DFT results

With r2SCAN, we obtain for SnNiAu in P-62m (+1.6% biaxial strain in the (11-20) plane, other dimensions held) an average distance from each atom to its closest neighbor of 2.678 Å, a shortest Sn nearest-neighbour distance of 2.617 Å and a maximum first-shell Sn–neighbour separation r_max of 3.254 Å.
With mBEEF, we obtain for Be4CsP3 in P4/mmm a calculated VBM–CBM gap of 1.28 eV.
With SCAN, we obtain for ZrCrSi4C6 in Pmm2 (-2% uniaxial strain along [001]) a density of states within about 0.4 eV of the Fermi energy of 0.132 states/eV per atom, a spin polarization P close to the Fermi level of 61.26 % and a maximum local spin moment of 2.085 Bohr magnetons.
With AM05, we obtain for BiMg2KCsSb in Aem2 (remark: doubtful: it includes the strain energy of another functional's geometry) an E_form of -0.57 eV atom⁻¹.
With mBEEF, we obtain for ordered P4Se0.5S2.5 in C2/m a density of states within about 0.4 eV of the Fermi energy of 0.134 states/eV per atom.
Calculations on InMnZr2 in P4/mmm with PET-OMat-S (machine-learned potential) yield an incompressibility of 105 GPa.
Calculations on BiAsO4 in I4_1/amd with MACE-MPA-0 (machine-learned potential) yield an E_form of -1.48 eV atom⁻¹. As measured, BiAsO4 (phase not stated) has a formation enthalpy of -795.21 kJ/mol (298.15 K).
With GAM, we obtain for SnCrSrPbO6 in F-43m a magnetization M of 0.20 μ_B/atom.
With r2SCAN, we obtain for Au3SrGe in P4/nmm a density of states within about 0.2 eV of the Fermi energy of 0.418 states/eV per atom.
With r2SCAN, we obtain for Ti5C4N in Immm (+0.75% biaxial strain in the (010) plane) a length of lattice vector a of 3.075 Å, a b of 4.292 Å, a c-axis lattice parameter of 15.38 Å, a crystal density of 4.932 g/cm³, an average distance from each atom to its closest neighbor of 2.146 Å and a shortest N nearest-neighbour distance of 2.146 Å.
With PBEsol, we obtain for ZrUCsTe5 in Pmma (+2.25% shear strain between [001] and [010]) (remark: doubtful) a magnetization M of 0.21 μ_B/atom.
Calculations on Mg3N2 in P-3m1 (+3% biaxial strain in the (11-20) plane) with MACE-MPA-0 (machine-learned potential) yield a cell volume per atom of 12.0 Å3/atom.
With B3LYP, we obtain for CdSnMg2Se4 in C2/m (+1.5% biaxial strain in the (010) plane) a calculated VBM–CBM gap of 1.18 eV.
Calculations on Pt3V2 in Immm (+3% biaxial strain in the (100) plane) with PBEsol yield a density of states within about 0.2 eV of the Fermi energy of 0.838 states/eV per atom, an E_strain of 42.19 meV/atom and an average of the two in-plane principal stresses (tension taken as positive) of 15.27 GPa.
With HSE06, we obtain for Cs4Ca4AsPSb2 in Ama2 a calculated VBM–CBM gap of 2.20 eV.
With PBEsol, we obtain for In2Au2Mg2Sr in R-3m an E_form of -0.44 eV atom⁻¹.
Calculations on HfFeNaTe4 in Cm with PBEsol yield a cell volume per atom of 26.6 Å3/atom.
Calculations on Ni12CoFe3 in P4/mmm with MEAM (force field) yield an incompressibility of 187 GPa.
With OFR2, we obtain for Sn2Ba in P6/mmm an E_form of -0.58 eV atom⁻¹.
With OFR2, we obtain for GaZnRuIr in F-43m (+2% biaxial strain in the (110) plane) a density of states within about 0.2 eV of the Fermi energy of 0.960 states/eV per atom and an average electron speed at the Fermi level of 4.223 10⁵ m/s.
With PBEsol, we obtain for CaAu2SiS4 in I222 (remark: doubtful: it relaxed to a cell whose proportions differ from the given one's by over 8%) a CBM effective mass of 0.27 m₀.
With r2SCAN, we obtain for CoAl2 in I4_1/amd a cell volume per atom of 13.6 Å3/atom.
Calculations on Pb2SrAs2 in P-3m1 with r2SCAN yield a c13 of 26.44 GPa, a c33 of 44.28 GPa, a c44 of 19.41 GPa and a VRH Poisson's ratio of 0.423.
Calculations on Ta in Im-3m with PET-MAD-S 1.6 (machine-learned potential) yield a cell volume per atom of 18.1 Å3/atom. In experiments on it, the volume is 18.06 Å³/atom (diffraction).